CdHgC4N4S4 (I-4, tetragonal), uniaxial ε_[100] = +3%, ε_⊥ = 0; HSE06; calculated lowest direct band-gap energy E_dir: 3.738 eV; vs measured: unstrained CdHgC4N4S4 (I-4): band gap 3.27 eV
In2ZnGeO6 (R3, rhombohedral); HISS; calculated lowest direct band-gap energy E_dir: 4.411 eV
ordered ZnS0.25Te0.75 (P3m1, trigonal); GGA-PBEsol; calculated lowest direct band-gap energy E_dir: 0.413 eV
Be2Zn3CdSe2Te4 (C2), -1% uniaxial strain along [100]; LDA; calculated lowest direct band-gap energy E_dir: 1.103 eV
RbLuO2 (R-3m, rhombohedral); r²SCAN; calculated lowest direct band-gap energy E_dir: 1.118 eV
GaPO4 (I-4, tetragonal); HSE06; calculated lowest direct band-gap energy E_dir: 7.040 eV; vs measured: GaPO4 (P3121): band gap 7.1 eV
In3SiCN3 (Pm), on the lattice of Ga3SiCN3; HSE06; calculated lowest direct band-gap energy E_dir: 2.999 eV
r-BS; HSE06; calculated lowest direct band-gap energy E_dir: 4.305 eV
Hf2N2Te (Immm, orthorhombic); HSE06; calculated lowest direct band-gap energy E_dir: 1.619 eV
NbGaO4 (P2/c, monoclinic); ωB97X; calculated lowest direct band-gap energy E_dir: 9.889 eV
CuSiSbS (R3m); TASK; calculated lowest direct band-gap energy E_dir: 1.561 eV
Al3P2Sb (I-4m2), -2% biaxial strain in the (001) plane; HSEsol; calculated lowest direct band-gap energy E_dir: 1.769 eV